Simulation summary

PBE+U gives Na₅Fe₂Cr₅O₁₂ in C2, No. 5 a magnetic moment of 0.12 μB per atom.

GGA-PBEsol predicts that Y₂Ti₂O₃S₃ in P4̄m2, No. 115 has a DOS near EF (about ±0.2 eV) of 0.559 states/eV per atom, a spin polarization near the Fermi level of -9.36 % and a max. atomic spin moment ms of 0.203 μ_B.

PW91 predicts that BiTe (bismuth monotelluride) in Fm3̄m, No. 225 has an average volume per atom of 34.2 Å³/atom. As measured, it has a volume of 33.85 Å³/atom (diffraction).

GGA-PBEsol predicts that Sr3SnZr2O9 in Cmmm (at 12 GPa) has a conduction-band effective mass of 0.80 mₑ.

GGA-PBEsol gives Zr₂CO in Imma, No. 74 (remark: doubtful: it includes the strain energy of another functional's geometry) an E − E(R3̄m ordering) of 38.12 meV/atom.

PBE+D3(BJ) predicts that Sn₂Pt₂S₇Se in Cm, No. 8 (ε_[100] = -1.5%, uniaxial) has a conduction-band effective mass of 0.43 mₑ.

HSE06 predicts that a sheet of MoWS4 (+1.5% biaxial strain in its plane) has a calculated E_gap of 2.13 eV.

GGA-PBEsol gives a sheet of Bi2Te2Se (+2% biaxial strain in its plane) an average nearest-neighbor distance of 3.055 Å, a distance between the outermost atomic planes of 7.049 Å, a minimum distance from Bi to its nearest neighbors of 3.046 Å and a distance from Bi to its farthest first-shell neighbor of 3.088 Å.

PBE+D3(BJ) gives VPtS₂Se₂ in C2/m, No. 12 (+3% strain along [001], no Poisson relaxation) an average nearest-neighbor distance of 2.432 Å, a minimum distance from Pt to its nearest neighbors of 2.396 Å and a distance from Pt to its farthest first-shell neighbor of 2.561 Å.

r²SCAN predicts that NiAg in R3̄m, No. 166 (remark: doubtful) has a DOS near EF (about ±0.2 eV) of 0.891 states/eV per atom and a spin polarization near the Fermi level of -64.58 %.

GGA-PBE predicts that La₂Ru₃Fe₃Si₄ in P2/m, No. 10 (-1.5% strain along [010], no Poisson relaxation) has a magnetic moment of 0.34 μB per atom.

LDA gives ordered WSe₀.₅Te₁.₅ in P6̄m2, No. 187 (remark: doubtful: it includes the strain energy of another functional's geometry) an E_f of -0.19 eV per atom.

r²SCAN gives Pb₃ZrTi₂O₉ in Cmmm, No. 65 (P = 7.5 GPa) a hole effective mass (harmonic mean over directions) of 0.473 mₑ.

rev-vdW-DF2 gives WHfSe₄ in P3m1, No. 156 a unit-cell parameter a of 3.544 Å, a cell length c of 12.52 Å, a ρ of 8.271 g cm⁻³ and an average nearest-neighbor distance of 2.613 Å.

GGA-PBEsol predicts that orthorhombic indium monosulfide (P = 3 GPa) has a distance from In to its farthest first-shell neighbor of 2.732 Å and a dilatation ΔV/V of -7.997 %.

GGA-PBEsol predicts that SrBaTi₂O₆ in P4/mmm, No. 123 (remark: doubtful) has a hole effective mass (harmonic mean over directions) of 1.147 mₑ.